AgAuIn2Ni (space group P3m1)
functional: DFT-r2SCAN
lattice constant a: 4.461 Å
lattice constant c: 5.523 Å
density: 10.35 g/cm³
mean distance to the nearest neighbour: 2.684 Å
shortest distance from Ni to its first shell of neighbours: 2.616 Å
longest distance from Ni to its first shell of neighbours: 3.093 Å

AgGaTe2 (space group I-42d), -1% uniaxial strain along [110]
functional: DFT-HSE06
lattice constant a: 6.342 Å
lattice constant c: 12.22 Å
density: 5.846 g/cm³
mean distance to the nearest neighbour: 2.676 Å
shortest distance from Te to its first shell of neighbours: 2.638 Å
longest distance from Te to its first shell of neighbours: 2.793 Å
measured: unstrained AgGaTe2 (I-42d): a = 6.29, c = 11.95 Å (experiment); unstrained AgGaTe2 (chalcopyrite, I-42d): density 6.05 g/cm³ (X-ray)

AlCsS2 (space group C2/c), ε_[010] = -2.25%, uniaxial
functional: DFT-HSE06
lattice constant a: 7.716 Å
lattice constant b: 12.17 Å
lattice constant c: 5.798 Å
density: 2.949 g/cm³
mean distance to the nearest neighbour: 2.603 Å
shortest distance from Cs to its first shell of neighbours: 3.655 Å

GeSb2SeTe3 (space group Pm), -3% (001) biaxial strain
functional: rev-vdW-DF2
lattice constant a: 7.066 Å
lattice constant b: 4.093 Å
lattice constant c: 14.31 Å
density: 6.337 g/cm³
mean distance to the nearest neighbour: 2.898 Å
shortest distance from Sb to its first shell of neighbours: 2.941 Å

L10 FePd (space group P4/mmm), parallel spin alignment
functional: DFT-PBEsol
lattice constant a: 2.665 Å
lattice constant c: 3.709 Å
density: 10.22 g/cm³
mean distance to the nearest neighbour: 2.644 Å
measured: FePd (L1_0, P4/mmm): a = 2.73, c = 3.73 Å (small primitive tetragonal cell)

Hg2Pb3SnTe6 (space group Cmmm)
functional: DFT-r2SCAN
lattice constant a: 6.377 Å
lattice constant b: 19.02 Å
lattice constant c: 6.388 Å
density: 8.177 g/cm³
mean distance to the nearest neighbour: 3.136 Å

Al8W (space group I4/mmm)
functional: DFT-r2SCAN
lattice constant a: 8.693 Å
lattice constant c: 3.721 Å
density: 4.721 g/cm³
mean distance to the nearest neighbour: 2.726 Å

La2VNiO6 (space group R-3), -0.5% biaxial strain in the (0001) plane
functional: DFT-r2SCAN
remark: not the ground state
lattice constant a: 5.542 Å
lattice constant c: 13.22 Å
density: 6.849 g/cm³
mean distance to the nearest neighbour: 2.032 Å
shortest distance from La to its first shell of neighbours: 2.407 Å
longest distance from La to its first shell of neighbours: 2.407 Å